| Compound | Symmetry | System | Functional | Remark | Result | experimental value |
|---|---|---|---|---|---|---|
| Y-Co-Ga compound YCoGa5 | P4/mmm, #123 | - | GGA-PBEsol | - | N(E) within ~0.4 eV of EF 0.347 states/eV per atom | - |
| HgI2-type zinc chloride | - | - | PBE+D3(BJ) | - | calculated direct gap Eg,dir 3.792 eV | - |
| Cs2CdHgF6 | Fm-3m | neutral Cs vacancy, 30-atom cell | GGA-PBE | - | mean outward NN displacement Δr around the defect 0.080 angstrom; displacement d_max of the most displaced host atom 0.122 angstrom | - |
| orthorhombic magnesium silicon nitride | - | (0 1 0) surface plane, thickness t = 9.7 Å | PBE0@PBE | - | EA 1.85 eV | - |
| HfGeO4 | Cmmm | (010) surface, 13.4 Å film | GGA-PBE | - | EA 5.94 eV | - |
| litharge (lead(II) oxide) | - | sheet, N = 4 layers | r²SCAN | - | E_vac − E_VBM 4.28 eV | - |
| FeSi-type ruthenium monosilicide | - | substitutional germanium impurity at the silicon site, on 1 of 16 sublattice sites | r²SCAN | - | lattice parameter along the a axis 4.719 angstrom; average distance from the impurity site to the 13 nearest atoms 2.741 angstrom; change in cell volume per atom 0.603 % | - |
| Bi2 Ge1 Te4 | R-3m, #166 | sheet, N = 2 layers | GGA-PBEsol | - | calculated band gap 0.70 eV | bulk Bi2 Ge1 Te4 (R-3m): band gap = 0.2 eV |
| Ba1 O6 Pb1 Sr1 Ti1 | Pmm2, #25 | - | revPBE | doubtful: it includes the strain energy of another functional's geometry | formation energy referenced to the P4mm phases of Ba2TiPbO6 and Sr2TiPbO6 3.679 meV/atom | - |
| Cd2AuAg | Fm-3m | Zn substituting for Au, 12.5% Zn | LDA | - | N(E) within ~0.4 eV of EF 0.250 states/eV per atom | - |
| NiAl3 | C2/m | (010) surface, 8.3 Å film | WC | - | work function Φ 4.11 eV | - |
| Al3 As1 P2 | Cm, #8 | - | r2SCAN+D3(BJ) | doubtful: it includes the strain energy of another functional's geometry | formation energy per atom -0.67 eV atom⁻¹ | - |
| Hf1 Se1 Te1 | P-3m1, #164 | sheet, 1-layer-thick film | r²SCAN | doubtful | work function Φ 4.79 eV | - |
| gallium aluminum arsenide (Ga2AlAs3) | Imm2, #44 | (1 0 0) surface plane, thickness t = 10.0 Å | LDA | doubtful: it includes the strain energy of another functional's geometry | surface energy per unit area 0.84 J m-2 | - |
| zirconium tungsten carbide (ZrWC2) | P-6m2, #187 | (11-20) surface plane, thickness t = 7.7 Å | GGA-PBEsol | - | N(E) within ~0.2 eV of EF 0.656 states/eV per atom | - |
| lithium cyanamide | I4/mmm, #139 | (1 0 0) surface plane, thickness t = 7.4 Å | PBE0@PBE | - | EA 0.86 eV | - |
| inverse spinel cadmium stannate | Imma, #74 | substitutional bismuth impurity at the cadmium site (4-fold site), on 1 of 8 sublattice sites | GGA-PBE | - | lattice parameter along the a axis 6.687 angstrom; unit-cell parameter b 6.585 angstrom; length of lattice vector c 9.577 angstrom; average distance from the impurity site to the 4 nearest atoms 2.277 angstrom; change in cell volume per atom 2.703 % | - |
| PdNi | R-3m | Co substituting for Ni, 6.25% Co | GGA-PBEsol | - | N(E) within ~0.4 eV of EF 1.441 states/eV per atom; spin polarization P close to the Fermi level -61.12 %; M_tot per cell 18.11 Bohr magnetons; highest spin moment of any atom 2.003 Bohr magnetons | - |
| CsK3S6 | Cm | - | GGA-PBEsol | - | average S nearest-neighbor distance 2.095 angstrom | - |
| Ge1 Si1 Ti1 | Fdd2, #43 | - | GGA-PBEsol | - | volume 14.7 Å3/atom | - |
| Ag-Al compound AgAl | R-3m, #166 | - | RPBE | - | N(E) within ~0.2 eV of EF 0.343 states/eV per atom | - |
| scandium gold germanide (ScAuGe) | P6_3mc, #186 | neutral germanium-on-gold antisite defect, 36-atom supercell, referenced to the pure elements | r²SCAN | doubtful: it includes the strain energy of another functional's geometry | formation energy 2.24 eV | - |
| aluminum antimonide | I-4m2, #119 | (1 0 0) surface plane, thickness t = 8.2 Å | LDA | - | calculated band gap 0.00 eV | bulk AlSb (F-43m): band gap = 1.6 eV |
| Hf3 S5 Se3 Sn1 | Cm, #8 | - | LDA | doubtful: it includes the strain energy of another functional's geometry | formation energy per atom -1.22 eV atom⁻¹ | - |